BaPbO$_3$ (Imma, #74) by r2SCAN+rVV10 → elongation of the equilibrium morphology 1.01, flatness of the Wulff construction 1.031, Wulff area fraction of the main facet family 32 %, weighted surface energy γ̄ (Wulff shape) 1.14 J/m^2, 5 nm particle formation energy -1.853 eV atom⁻¹, ECS sphericity 0.96
NbIrGe (Pnma, #62) by r2SCAN → volume 15.6 Å^3/atom; vs measured: volume 15.52 Å³/atom (diffraction)
YRhGa(010) (Pnma, #62) by RPA, on RPBE's structures → ΔE_O* (RPA) -2.14 eV
Y$_4$PtCu$_3$ (Pmm2, #25) by r2SCAN → volume 21.7 Å^3/atom
CdInF$_5$(11$\bar{2}$) (C2/c, #15) by r2SCAN → surface energy per unit area 0.39 J/m^2
zinc-blende GaP by r2SCAN+rVV10 → volume 20.1 Å^3/atom; vs measured: volume 20.24 Å³/atom (diffraction)
α-MnMoO4-type CrVO$_4$(001) by r2SCAN+U+rVV10 → surface energy per unit area 1.06 J/m^2
Ti3Cu4Ga4 (Immm) by r2SCAN → weighted surface energy γ̄ (Wulff shape) 1.66 J/m^2, Wulff area fraction of the main facet family 36 %, flatness of the Wulff construction 1.19, elongation of the equilibrium morphology 1.01, ECS sphericity 0.95, 5 nm particle formation energy -0.098 eV atom⁻¹
CaScBi(001) (I4/mmm, #139) by r2SCAN+rVV10 → surface energy per unit area 0.54 J/m^2
Sb$_2$AsSe$_2$ (C2/m, #12) by an optimally tuned hybrid (PBE-based) → SR exact-exchange weight from optimal tuning 21.1 %, spread of the Wannier function used for tuning 6.00 Å²
Li4Ni3Sn5O16 (P1) by HSE06 → volume 10.8 Å^3/atom
TiPt$_6$Ga (P4/mmm, #123), $\mathrm{F_{i}}$ center by r2SCAN → E$_b$ of one added F atom -0.56 eV, partial atomic volume of a single added F atom 16.2 Å³, total magnetic moment of the cell with one extra F atom relative to the pristine cell 0.00 μB
palmierite-type Ba$_3$Nb$_2$O$_8$ by r2SCAN → calculated density 5.32 g cm⁻³, energy relative to competing phases 24 meV per atom, cohesive energy 6.37 eV atom⁻¹
Ir11Zn6B5 (Pmm2), (010) surface by RPBE → E$_{ad}$ of H using RPBE -0.66 eV, E$_{ad}$ of O using RPBE 0.76 eV, ΔE_H* − ΔE_O* (RPBE) -1.43 eV
Ga4GeSb2Se (I-42m), interstitial Ag by the study of a defect (r2SCAN, against HSE06's band edges) → defect formation energy for a midgap Fermi level, minimized over the allowed atomic chemical potentials 1.31 eV, formation energy of the interstitial with the Fermi level at midgap, referenced to the pure element 1.31 eV
Tb$_2$AuSb$_4$ (P$\bar{4}$m2, #115) by r2SCAN+rVV10 → E$_{form}$ -0.83 eV atom⁻¹
Bi$_{24}$NbSb$_7$S$_{48}$ (P1, #1) by HSE06 → calculated energy band gap 1.01 eV
Rb$_2$Mg$_2$S$_3$ (C2/m, #12), neutral $\mathrm{V_{Mg}}$ center, under magnesium-rich conditions by r2SCAN → E$_f$ 5.14 eV
Lu$_2$Hf$_2$O$_7$ (C2/m, #12) by r2SCAN → modulus of elasticity in shear 29 GPa, modulus of elasticity in tension 82 GPa
Zr6CN (P-31c) by LDA → calculated density 6.73 g cm⁻³, energy relative to competing phases 84 meV per atom, total density of states (TDOS) at E$_F$ 0.86 per eV per atom
A15 Mo$_3$Pt(110) by r2SCAN → workfunction 4.21 eV
Mg$_2$Ag$_6$Ga (P4$_2$/mnm, #136) by r2SCAN+rVV10 → volume 16.9 Å^3/atom
ThGeSe (I4/mmm, #139) by r2SCAN → calculated density 8.76 g cm⁻³, energy relative to competing phases -97 meV per atom, cohesive energy 5.57 eV atom⁻¹, total density of states (TDOS) at E$_F$ 0.16 per eV per atom; vs measured: ThGeSe (phase not stated): density 8.75 g/cm³ (tetragonal, experimental density)
calcite-type InBO$_3$ by r2SCAN+rVV10 → calculated density 5.54 g cm⁻³, energy relative to competing phases -95 meV per atom, cohesive energy 5.81 eV atom⁻¹
SrCa5O6 (P-3m1), (10-14) surface by r2SCAN → ionization potential (IP) 4.11 eV
Mg$_7$HgCd$_8$Te$_4$Se$_{12}$(131) (P1, #1) by r2SCAN → surface energy per unit area 0.39 J/m^2
Te$_2$SeO$_7$ (Pmn2$_1$, #31) by r2SCAN+rVV10 → calculated density 4.92 g cm⁻³, energy relative to competing phases 37 meV per atom, cohesive energy 3.70 eV atom⁻¹; vs measured: density 4.85 g/cm³ (X-ray diffraction)
K$_2$S$_3$ (Cmc2$_1$, #36) by r2SCAN+rVV10 → E$_{form}$ -0.97 eV atom⁻¹; vs measured: formation enthalpy -467 kJ/mol (at 298 K, from a table of recommended values)
Ga$_3$BN$_4$(11$\bar{1}$) (Cm, #8) by r2SCAN+rVV10 → surface energy per unit area 1.63 J/m^2
Zn$_2$SnSiP$_4$ (I$\bar{4}$, #82), $\mathrm{Li_{Zn}}$ center by a hydrogen-like model (on r2SCAN's band mass) (remark: a hydrogen-like estimate) → distance of the deepest charge transition level from the closer band edge 0.04 eV, acceptor charge transition level referenced to the VBM 0.04 eV
Fe$_4$Ga(310) (I4/m, #87) by r2SCAN → workfunction 4.26 eV
CdSnAsP (I2$_1$2$_1$2$_1$, #24), neutral $\mathrm{V_{Cd}}$ center by r2SCAN+rVV10 → total magnetic moment difference (cell with one vacancy minus perfect cell) 0.00 μB